DFT results

Q: What does r²SCAN give for Ag<sub>2</sub>Ge in #2?
A: The theoretical energy gap is 0.00 eV.

Q: What does GGA-PBEsol give for pyrite-type platinum dibismuthide?
A: The D(E) averaged from about 0.4 eV below to about 0.4 eV above E<sub>F</sub> is 0.408 states/eV per atom, the modulus of rigidity (Hill average) is 30.37 GPa, the Young's modulus (Voigt–Reuss–Hill average) is 82.41 GPa, the elastic stiffness constant C<sub>11</sub> is 158.9 GPa, the elastic stiffness constant C<sub>12</sub> is 64.29 GPa and the elastic stiffness constant C<sub>44</sub> is 22.39 GPa.

Task: estimate the PBEsol+D3 result for antiperovskite Sr<sub>3</sub>SnO (+1.6% [001] uniaxial strain, lateral dimensions fixed).
Answer: lowest zone-center optical phonon frequency (negative if imaginary) 83.11 cm-1

Q: What does PET-OMAD-S+D3(BJ) (machine-learned potential) give for ordered AsSbS<sub>1.5</sub>Se<sub>1.5</sub> in #160?
A: The modulus of rigidity (Hill average) is 24.58 GPa, the Young's modulus (Voigt–Reuss–Hill average) is 62.87 GPa, the elastic stiffness constant C<sub>11</sub> is 83.56 GPa, the elastic stiffness constant C<sub>12</sub> is 30.17 GPa, the elastic stiffness constant C<sub>13</sub> is 33.57 GPa and the elastic stiffness constant C<sub>33</sub> is 66.26 GPa.

Task: estimate the vdW-DF3-opt2 result for 3R-NbSe2 in R3m.
Answer: D(E) averaged from about 0.2 eV below to about 0.2 eV above E<sub>F</sub> 0.935 states/eV per atom and mean Fermi speed 2.433 10⁵ m/s

Q: What does r²SCAN+D3(BJ)-ATM give for BaLu<sub>2</sub>Se<sub>4</sub> in #227?
A: The heat of formation is -2.08 eV/atom.

Task: estimate the HSE result for Zr2Ti2GeSi in P4mm.
Answer: lowest zone-center optical phonon frequency (negative if imaginary) 136.5 cm-1

Task: estimate the GGA-PBEsol result for ordered In<sub>0.8</sub>Ga<sub>0.2</sub>As<sub>0.2</sub>Sb<sub>0.8</sub> in #44.
Answer: theoretical energy gap 0.00 eV

Task: estimate the GGA-PBEsol result for Pt<sub>2</sub>Pb<sub>3</sub>Se<sub>2</sub>Te<sub>3</sub> in #160.
Answer: cell volume per atom 25.7 Å^3/atom

Q: What does GGA-PBEsol give for Mg3HgO4 in Pmm2?
A: The elastic-constant Debye temperature T<sub>D</sub> is 279.5 K.

Task: estimate the r²SCAN result for NaAgZnSnS<sub>4</sub> in #82.
Answer: static dielectric constant ε<sub>0</sub> 8.1

Q: What does r²SCAN+SOC give for TiVGe4 in F222?
A: The cell volume per atom is 15.1 Å^3/atom.

Q: What does HSE give for LaBiScAlO6 in R3?
A: The heat of formation is -2.88 eV/atom.

Q: What does GGA-PBEsol give for Li<sub>2</sub>SnSTe<sub>2</sub> in #156?
A: The K<sub>0</sub> is 33 GPa.

Q: What does HSE give for Mo5W3 in P4/mmm (on the lattice of Ta5W3)?
A: The D(E) averaged from about 0.2 eV below to about 0.2 eV above E<sub>F</sub> is 0.426 states/eV per atom.

Q: What does WC give for RbK2Ag3Sb2 in R-3m?
A: The theoretical energy gap is 1.14 eV.

Q: What does r²SCAN give for NiCuIn in #216?
A: The cell volume per atom is 16.3 Å^3/atom.

Task: estimate the r²SCAN result for barium antimonate in #12.
Answer: theoretical energy gap 2.58 eV

Task: estimate the SOGGA result for Au<sub>2</sub>CuAg<sub>2</sub>Sn in #160.
Answer: D(E) averaged from about 0.2 eV below to about 0.2 eV above E<sub>F</sub> 0.345 states/eV per atom

Task: estimate the PET-MAD-S 1.6 (machine-learned potential) result for Hf<sub>3</sub>ZnAl<sub>2</sub> in #123.
Answer: cell volume per atom 18.1 Å^3/atom

Task: estimate the PET-OMAD-S (machine-learned potential) result for thallium(I) iodate in #160 (remark: without LO-TO splitting).
Answer: highest Γ-point phonon frequency 639 cm-1

Q: What does WC give for V<sub>2</sub>CGe in #194 (3 GPa)?
A: The cell volume per atom is 11.5 Å^3/atom.

Q: What does GGA-PBEsol give for Au<sub>3</sub>Ag<sub>4</sub> in #71 (uniaxial strain ε = +2.4% along [010]) (remark: without LO-TO splitting)?
A: The highest Γ-point phonon frequency is 158 cm-1.

Q: What does PET-OMAD-S (machine-learned potential) give for Zn₃STeSe in #9?
A: The modulus of rigidity (Hill average) is 27.99 GPa, the Young's modulus (Voigt–Reuss–Hill average) is 72.77 GPa, the frequency of the highest optical mode at Γ in the computed cell is 297.6 cm-1, the ΔH<sub>mix</sub> relative to Zn<sub>3</sub>SSe<sub>2</sub> (Cc) and Zn<sub>3</sub>STe<sub>2</sub> (Cc) is 8.307 meV/atom, the Poisson's ratio (Voigt–Reuss–Hill average) is 0.300 and the longitudinal sound velocity v<sub>l</sub> (polycrystalline) is 4.321 km/s.

Q: What does r²SCAN give for AgCu<sub>2</sub>Al in #40?
A: The D(E) averaged from about 0.2 eV below to about 0.2 eV above E<sub>F</sub> is 0.295 states/eV per atom.

Task: estimate the HSE result for chalcopyrite zinc tin arsenide.
Answer: lowest zone-center optical phonon frequency (negative if imaginary) 66.35 cm-1

Task: estimate the PET-OMat-S (machine-learned potential) result for ordered Mg<sub>0.5</sub>Zn<sub>0.5</sub>O in #115 ((001) biaxial strain, ε = -2%).
Answer: average lattice thermal conductivity at 300 K 30.75 W m⁻¹ K⁻¹, κ<sub>lat</sub> ⊥ c at 300 K 35.16 W m⁻¹ K⁻¹, c-axis lattice thermal conductivity at 300 K 21.92 W m⁻¹ K⁻¹ and average κ<sub>L</sub> at 300 K (isotopically pure) 32.91 W m⁻¹ K⁻¹

Task: estimate the r²SCAN0 result for ordered In<sub>0.4</sub>Ga<sub>0.6</sub>N in #44.
Answer: theoretical min. direct gap 2.577 eV
In experiments on In0.4Ga0.6N (alloy, P63mc), the band gap is 2.05 eV (film, optical transmission).

Q: What does r²SCAN give for ordered ZnS<sub>0.25</sub>Te<sub>0.75</sub> in #160?
A: The heat of formation is -0.62 eV/atom.

Q: What does PET-OMat-S (machine-learned potential) give for SrGe<sub>2</sub>S<sub>3</sub> in #164?
A: The modulus of rigidity (Hill average) is 36.07 GPa, the Young's modulus (Voigt–Reuss–Hill average) is 89.55 GPa, the elastic stiffness constant C<sub>11</sub> is 100.2 GPa, the elastic stiffness constant C<sub>12</sub> is 29.36 GPa, the elastic stiffness constant C<sub>13</sub> is 41.15 GPa and the elastic stiffness constant C<sub>33</sub> is 96.07 GPa.

Task: estimate the PET-MAD-S 1.6 (machine-learned potential) result for Ti<sub>2</sub>GaC in #160.
Answer: heat of formation -0.86 eV/atom

Task: estimate the SOGGA result for KAgZn<sub>3</sub>S<sub>2</sub>O<sub>2</sub> in #8.
Answer: average electron effective mass 0.18 m₀